Computed values

Q: What does PBEsol give for Pd14VMg (P4/mmm)?
A: The a is 5.473 Å and the c is 7.731 Å.

Q: What does PBEsol give for Ni on the Rh site (NiRh) in Pt2Rh (I4/mmm) (sublattice concentration 1/9)?
A: The a is 2.730 Å, the c is 11.62 Å, the average bond length at the dopant site (12 nearest neighbors) is 2.693 Å and the ΔV_atom/V_atom is -0.621 %.

Task: estimate the PBEsol result for RhIr9Nb2 (P4/mmm).
Answer: a 3.860 Å and c 11.60 Å

Q: What does r2SCAN give for MoTi2Sb (P4/mmm)?
A: The a is 3.443 Å and the c is 5.826 Å.

Q: What does r2SCAN give for RhRb5SeO2 (P4/mmm)?
A: The a is 5.604 Å and the c is 9.278 Å.

Task: estimate the r2SCAN result for Zn on the Al site (ZnAl) (site 2 of 2) in Al2HgS4 (I-4) (sublattice concentration 1/16).
Answer: a 5.568 Å, c 10.29 Å, average bond length at the dopant site (4 nearest neighbors) 2.312 Å and ΔV_atom/V_atom 0.098 %

Q: What does r2SCAN give for Sb on the Si site (SbSi) (next to 4 Mo, 1 Si and 4 Ti) in Mo3Ti2Si4 (P21/c) (sublattice concentration 1/16)?
A: The a is 6.627 Å, the lattice parameter b is 6.668 Å, the c is 6.466 Å, the average bond length at the dopant site (9 nearest neighbors) is 2.765 Å and the ΔV_atom/V_atom is 2.030 %.

Q: What does r2SCAN give for Ga5AlN3P3 (Cm)?
A: The a is 11.53 Å, the lattice parameter b is 3.536 Å and the c is 9.858 Å.

Task: estimate the r2SCAN+D3(BJ) result for Si substituting for Se (6-fold site) in Sb2Se2Te (R3m) (1 in 14).
Answer: a 4.089 Å, c 29.54 Å, average bond length at the dopant site (6 nearest neighbors) 2.816 Å and ΔV_atom/V_atom -1.239 %

Q: What does r2SCAN give for Re substituting for Nb in Sr2AlNbO6 (Fm-3m) (1 in 4)?
A: The a is 7.779 Å, the average bond length at the dopant site (6 nearest neighbors) is 1.973 Å and the ΔV_atom/V_atom is -0.387 %.

Q: What does r2SCAN give for In on the Al site (InAl) in Cr3Si-type AlMo3 (doped with 6.25% indium)?
A: The a is 4.956 Å, the average bond length at the dopant site (12 nearest neighbors) is 2.820 Å and the ΔV_atom/V_atom is 0.582 %.

Q: What does r2SCAN give for Fe on the Mn site (Fe_Mn) (next to 6 Mn, 6 V and 2 W) in Mn4WV3 (Pmmm) (sublattice concentration 1/16) (remark: doubtful)?
A: The a is 2.972 Å, the lattice parameter b is 4.252 Å, the c is 8.535 Å, the average bond length at the dopant site (14 nearest neighbors) is 2.768 Å and the ΔV_atom/V_atom is 11.70 %.

Task: estimate the r2SCAN result for Re on the Ti site (ReTi) in NiAs-type titanium monoselenide (sublattice concentration 1/18).
Answer: a 3.429 Å, c 6.710 Å, average bond length at the dopant site (6 nearest neighbors) 2.597 Å and ΔV_atom/V_atom -0.411 %

Q: What does HSE06 give for Zn2Cd6SSe7 (P3m1)?
A: The a is 4.238 Å and the c is 27.85 Å.

Task: estimate the r2SCAN result for Li on the Zn site (LiZn) in Zn6CuPtBa2 (R-3m) (sublattice concentration 1/18).
Answer: a 6.622 Å, c 17.24 Å, average bond length at the dopant site (6 nearest neighbors) 2.782 Å and ΔV_atom/V_atom 0.402 %

Task: estimate the r2SCAN+D3(BJ) result for vanadium on the Mo site in MoTiW2S8 (P3m1) (sublattice concentration 1/4).
Answer: a 3.206 Å, c 24.41 Å, average bond length at the dopant site (6 nearest neighbors) 2.355 Å and ΔV_atom/V_atom -0.398 %

Q: What does r2SCAN give for Ti3ZrN2 (Amm2)?
A: The a is 3.096 Å, the lattice parameter b is 7.000 Å and the c is 7.329 Å.

As measured, SnTa3 (Pm-3n) has a = 5.278 Å (beta-W type, polycrystal, X-ray diffraction).
Q: What does r2SCAN give for A15 SnTa3?
A: The a is 5.294 Å, the theoretical density is 14.81 g/cm3, the mean NN distance is 2.725 Å and the mean nearest-neighbour (NN) distance of tin for a coordination number of 12 is 2.959 Å.

Q: What does r2SCAN give for C on the N site (CN) (next to 1 Hf, 4 Ti and 1 Zr) in Ti3ZrHfN5 (I4mm) (doped with 4% carbon)?
A: The a is 3.104 Å, the c is 22.00 Å, the average bond length at the dopant site (6 nearest neighbors) is 2.158 Å and the ΔV_atom/V_atom is 0.329 %.

Task: estimate the r2SCAN result for Cd on the Al site (CdAl) in Al3Pd2Y (P6/mmm) (sublattice concentration 1/18).
Answer: a 5.373 Å, c 4.218 Å, average bond length at the dopant site (8 nearest neighbors) 2.728 Å and ΔV_atom/V_atom 0.944 %

Q: What does r2SCAN give for Ni2ZnAl2 (P-3m1)?
A: The a is 4.000 Å, the c is 4.876 Å, the theoretical density is 5.818 g/cm3, the mean NN distance is 2.429 Å and the shortest interatomic distance is 2.424 Å.

Task: estimate the r2SCAN result for Ru on the Cu site (RuCu) in chalcopyrite CuBSe2 (sublattice concentration 1/8).
Answer: a 5.336 Å, c 9.542 Å, average bond length at the dopant site (4 nearest neighbors) 2.387 Å and ΔV_atom/V_atom 0.401 %

Q: What does r2SCAN give for Zr substituting for Ta (site 3 of 3) in Ta3WO6 (R3) (1 in 12) (remark: doubtful: the cells may differ in a second way, such as a distortion that only some of them made, so their differences needn't come from the stated change)?
A: The a is 4.899 Å, the c is 16.51 Å and the ΔV_atom/V_atom is 1.665 %.

Q: What does r2SCAN give for InGaNAs (P3m1)?
A: The a is 3.764 Å and the c is 6.177 Å.

Q: What does r2SCAN give for Sn on the Nb site (SnNb) in rhombohedral potassium niobate (sublattice concentration 1/7)?
A: The a is 5.681 Å, the c is 6.963 Å, the average bond length at the dopant site (6 nearest neighbors) is 2.061 Å and the ΔV_atom/V_atom is -0.287 %.

Q: What does r2SCAN give for Pd substituting for In in rock-salt InN (Fm-3m) (12.5% Pd)?
A: The a is 4.628 Å, the average bond length at the dopant site (6 nearest neighbors) is 2.278 Å and the ΔV_atom/V_atom is -1.731 %.

Q: What does PBEsol give for Ni6CuGe (P-6m2)?
A: The a is 4.966 Å and the c is 4.036 Å.

Q: What does r2SCAN give for S on the Br site (SBr) in Zn2RbBO3Br2 (R32) (sublattice concentration 1/8)?
A: The a is 4.978 Å, the c is 29.43 Å, the mean separation between the doped site and its nearest neighbour (NN) is 2.241 Å and the ΔV_atom/V_atom is -0.402 %.

Q: What does r2SCAN give for Ir substituting for Pt in YbPt2 (Fd-3m) (1 in 16)?
A: The a is 7.610 Å, the average bond length at the dopant site (6 nearest neighbors) is 2.656 Å and the ΔV_atom/V_atom is -0.315 %.

Q: What does r2SCAN give for Pb on the Si site (PbSi) in Fe13Si2 (P-1) (sublattice concentration 1/4)?
A: The a is 4.087 Å, the lattice parameter b is 6.471 Å, the c is 7.429 Å, the average bond length at the dopant site (8 nearest neighbors) is 2.624 Å and the ΔV_atom/V_atom is 4.033 %.

When In4Eu (C2/m) is measured, a = 11.928, b = 5.099, c = 9.865 Å (single crystal, single-crystal X-ray diffraction, on the paper's own axes).
Task: estimate the PBEsol result for In4Eu (C2/m).
Answer: a 11.80 Å, lattice parameter b 4.811 Å, c 9.914 Å, theoretical density 7.701 g/cm3, mean NN distance 2.973 Å and angle between the a and c axes of the conventional cell 110.5 degrees

Q: What does HSE06 give for Ni substituting for Mn in NaMnSi2O6 (C2/c) (1 in 4)?
A: The a is 9.623 Å, the lattice parameter b is 8.759 Å, the c is 5.297 Å, the average bond length at the dopant site (6 nearest neighbors) is 2.085 Å and the ΔV_atom/V_atom is -0.357 %.